DFT results

Calculations on Cs3Au [#63] with optB86b-vdW yield a theoretical bandgap energy of 0.00 eV.
Calculations on AgCuZnGeTe4 [I-4] with HSE06 hybrid DFT yield a theoretical bandgap energy of 0.36 eV.
Calculations on TiSnO4 [#65] with r2SCAN meta-GGA yield a theoretical bandgap energy of 2.20 eV.
Calculations on Ag2GaAlSe4 [I-4] with HSE06 hybrid DFT yield a theoretical bandgap energy of 1.84 eV.
Calculations on CaY2O4 [#227] with HSE06 with spin-orbit coupling yield a theoretical bandgap energy of 5.80 eV.
Calculations on Cu2BeSiS4 [#121] with HSE06 hybrid DFT yield a theoretical bandgap energy of 2.72 eV.
With HSE06 hybrid DFT, we obtain for Li2GeO3 (lithium metagermanate) [#36] a theoretical bandgap energy of 5.67 eV. Measurements on it find an optical gap of 6.0 eV.
Calculations on beta-barium tetraborate with r2SCAN meta-GGA yield a theoretical bandgap energy of 7.20 eV.
Calculations on Te2O5 (tellurium pentoxide) [#4] with HSE06 hybrid DFT yield a theoretical bandgap energy of 3.25 eV.
With HSE06 hybrid DFT, we obtain for Gd6NiTe2 [#189] a theoretical bandgap energy of 0.00 eV.
Calculations on SrMg5P4 [#164] with HSE06 hybrid DFT yield a theoretical bandgap energy of 1.88 eV.
Calculations on CaO3 [#41] with HSE06 hybrid DFT yield a theoretical bandgap energy of 4.79 eV.